{"compound": "InGa2Al3Se3S3", "space_group": "P31m, #157", "method": "LDA", "me* [mₑ]": 0.47}
{"compound": "zinc-blende MgSe", "space_group": "F-43m", "system": "at 1 GPa", "method": "PBEsol", "K0 [GPa]": 52, "expt.": "MgSe (Fm-3m): bulk modulus 62.8 GPa (powder, energy-dispersive X-ray diffraction under pressure)"}
{"compound": "CsLiTiF6", "space_group": "P312, #149", "method": "SevenNet-0 (machine-learned potential)", "frequency of the lowest Γ-point optical mode (negative values denote imaginary frequencies) [1/cm]": 50.45}
{"compound": "AlB2-type magnesium diboride", "method": "WC", "density of states within about 0.2 eV of the Fermi energy [states/eV per atom]": 0.233, "⟨vF⟩ [10⁵ m/s]": 8.446}
{"compound": "LiYNiSi", "space_group": "F-43m", "method": "LDA", "me* [mₑ]": 0.75}
{"compound": "LaZnGa", "space_group": "Ima2, #46", "system": "at the lattice parameters of LaZnAl", "method": "optB88-vdW", "theoretical energy band gap [eV]": 0.0}
{"compound": "TaPbP", "space_group": "P4/nmm, #129", "method": "PET-MAD-S 1.6 (machine-learned potential)", "frequency of the lowest Γ-point optical mode (negative values denote imaginary frequencies) [1/cm]": -39.26}
{"compound": "Pb2GeSn", "space_group": "P3m1, #156", "system": "-1.6% isotropic strain within the (0001) plane", "method": "r2SCAN", "density of states within about 0.2 eV of the Fermi energy [states/eV per atom]": 0.149, "direction-averaged in-plane stress σip (positive for tension) [GPa]": -1.331}
{"compound": "ScTa3Zr2", "space_group": "P-62m, #189", "method": "HSE06", "remark": "without LO-TO splitting", "maximum zone-center phonon frequency (no LO-TO splitting) [1/cm]": 253}
{"compound": "Sr2Tl3GaP4", "space_group": "Cm, #8", "method": "r2SCAN", "formation energy from the elements [eV atom⁻¹]": -0.5}
{"compound": "L10 PdCu", "space_group": "P4/mmm, #123", "method": "MEAM (force field)", "energy relative to the CsCl-type phase [meV atom⁻¹]": 0.00}
{"compound": "Zn2Ni3Si", "space_group": "R-3m", "method": "PBEsol", "cell volume per atom [A^3/atom]": 12}